Computed values

DFT-PBEsol gives Er (P6$_{3}$/mmc) a volume of 29.2 Å³ per atom. As measured, it has a volume of 30.64 Å³/atom (diffraction).
QSGW predicts that In$_{2}$Li$_{2}$SiSe$_{6}$ (Cc) (on the r2SCAN+rVV10 structure) has a theoretical least direct gap of 3.49 eV. Experimentally, In2Li2SiSe6 (Cc) has a band gap of 2.54 eV (powder).
DFT-PBEsol gives hexagonal Na$_{3}$Sb (P6$_{3}$/mmc) a lattice constant a of 5.314 Å and a lattice constant c of 9.449 Å. Experiment gives it a = 5.366 Å.
r2SCANh gives CdSb (Pbca) a theoretical band gap of 0.71 eV. Experimentally, it has a band gap of 0.46 eV (298 K).
DFT-r2SCAN predicts that KOH (P21/c) has a volume of 13.6 Å³ per atom. Experiment gives it a volume of 14.04 Å³/atom (diffraction).
DFT-r2SCAN gives orthorhombic FeLuO$_{3}$ a formation energy of -2.78 eV per atom.
DFT-r2SCAN gives c-BAs a cohesive energy of 4.63 eV per atom.
DFT-r2SCAN gives ZnSO4·7H2O (P212121) a volume of 8.8 Å³ per atom.